Zn2EuGe2 (P4/nmm) was studied in PBE, where its volume equals 20.0 Å^3/atom.
LiCu2CrO3 (P42/mnm) was studied in PBE+U, where its volume equals 11.3 Å^3/atom.
InGaAlN3 (Cm) (+1.5% biaxial strain in the (001) plane) was studied in PBEsol, where its harmonic average of the effective mass of holes over crystal directions equals 0.419 mₑ, its ΔE vs. the undeformed cell equals 4.782 meV per atom and its average of the two in-plane principal stresses (tension taken as positive) equals 4.192 GPa.
Within PET-OMat-S (machine-learned potential), WGe (P213) is found to have a volume of 15.7 Å^3/atom.
Within r2SCAN, Mo3VS8 (Pmm2) (+1% biaxial strain in the (010) plane) is found to have a density of states within about 0.4 eV of the Fermi energy of 0.227 states/eV per atom.
Co4Al3Fe (P4/mmm) was studied in PBE, where its magnetic moment equals 0.66 μB/atom.
GaSc2N3 (I4/mmm) (uniaxial [001] strain of -3.6%) was studied in PBE, where its calculated direct gap E_g,dir equals 0.455 eV.
GeSc2Te4 (F222) was studied in PBEsol, where its volume equals 28.0 Å^3/atom.
Mn3IrAl3Sn (P-6m2) (-0.8% biaxial strain in the (0001) plane) was studied in PBE, where its strain perpendicular to the (0001) plane equals 0.516 %.
Within CHGNet 0.3.0 (machine-learned potential), NiW (P4/mmm) ((001)-plane biaxial strain: -0.8%) is found to have a lowest zone-center optical phonon frequency (negative if imaginary) of 109.4 cm-1.
Within PBEsol+U, MnLi2F5 (C2/c) (uniaxial [010] strain of +2%, laterally clamped) (remark: not the ground state) is found to have a magnetic moment of 0.50 μB/atom.
Within LDA, Ge3Si (P-6m2) is found to have a volume of 21.2 Å^3/atom.
WTi (Pm-3m) was studied in PET-OMat-S (machine-learned potential), where its relative energy E_rel (reference: P4/mmm structure) equals -53.50 meV per atom.
Within LDA, Si8Ge7C (F-43m) ((001)-plane biaxial strain: +1%) is found to have a density of states within about 0.4 eV of the Fermi energy of 0.081 states/eV per atom, a ΔE vs. the undeformed cell of 1.959 meV per atom and an average of the two in-plane principal stresses (tension taken as positive) of 1.632 GPa.
ordered Ba0.5Ca0.5HfO3 (P4/mmm) was studied in r2SCAN, where its ΔE_f equals -3.67 eV/atom.
SnPbSi2Ge4 (I-4) (+2% biaxial strain in the (001) plane) was studied in PET-OMat-S (machine-learned potential), where its volume equals 26.7 Å^3/atom.
Within MACE-MPA-0 (machine-learned potential), a 2D slab of ordered W0.5Mo0.5Se2 (uniaxial strain of +1.5% in the sheet plane, transverse to the shortest primitive vector) is found to have a lowest zone-center optical phonon frequency (negative if imaginary) of 99.86 cm-1.
Within r2SCAN, Ga4As3 (R-3m) (remark: doubtful: it includes the strain energy of another functional's geometry) is found to have a ΔE_f of -0.05 eV/atom.
Within LDA, Cr3Co3Ir2 (P-6m2) (+1.6% biaxial strain in the (0001) plane) is found to have a strain perpendicular to the (0001) plane of -1.019 %.
TlSe-type In0.5Ga0.5Se was studied in LDA (remark: doubtful: it includes the strain energy of another functional's geometry), where its relative energy E_rel (reference: P-6m2 structure) equals 38.07 meV per atom.
FeMnGe2 (P6/mmm) ((0001)-plane biaxial strain: +1%) was studied in PET-OMat-S (machine-learned potential), where its ΔE vs. the undeformed cell equals 2.935 meV per atom and its average of the two in-plane principal stresses (tension taken as positive) equals 3.160 GPa.
Within PBEsol, ZnSnO3 (R32) (-2% biaxial strain in the (0001) plane) is found to have a ΔE vs. the undeformed cell of 9.964 meV per atom and an average of the two in-plane principal stresses (tension taken as positive) of -6.819 GPa.
Al2YN3 (P-3m1) was studied in HSE06, where its calculated band gap equals 2.60 eV.
pre-perovskite PbTiO3 (I4/m) (+0.75% biaxial strain in the (001) plane) was studied in PET-MAD-S 1.6 (machine-learned potential), where its volume equals 14.8 Å^3/atom. In experiments on unstrained PbTiO3 (I4/m), the volume is 14.65 Å³/atom (293 K, diffraction).
ordered In0.75Ga0.25N (Pm) was studied in LDA, where its volume equals 14.2 Å^3/atom.
Ni2PdPt (R3m) was studied in r2SCAN, where its magnetic moment equals 0.52 μB/atom.
Within MACE-MPA-0 (machine-learned potential), ordered W0.75Mo0.25O3 (P4) is found to have a lowest zone-center optical phonon frequency (negative if imaginary) of -100.8 cm-1.
Within EAM (force field), Al3CuAg (P3m1) is found to have a C11 of 54.82 GPa, a C12 of 94.20 GPa, a C13 of 60.50 GPa, a C33 of 120.9 GPa and a C44 of 5.35 GPa.
Within MACE-MPA-0 (machine-learned potential), ordered TiTa0.5Nb0.5O4 (Pnc2) is found to have a ΔE_f of -2.96 eV/atom.
Zn5Hg2STe6 (R3m) was studied in Stillinger-Weber (force field), where its C44 equals 18.16 GPa.
ordered Hf0.5Ti0.5N (P4/nmm) (in the unit cell of HfScN2) was studied in PET-MAD-S 1.6 (machine-learned potential), where its lowest zone-center optical phonon frequency (negative if imaginary) equals 94.93 cm-1.
zinc-blende indium monophosphide (uniaxial [001] strain of +1.6%) was studied in PBEsol (remark: without LO-TO splitting), where its maximum zone-center phonon frequency (no LO-TO splitting) equals 296 cm-1. As measured, unstrained InP (zinc blende, F-43m) has a highest zone-centre phonon of 305 cm⁻¹ (single crystal, 300 K, Raman scattering).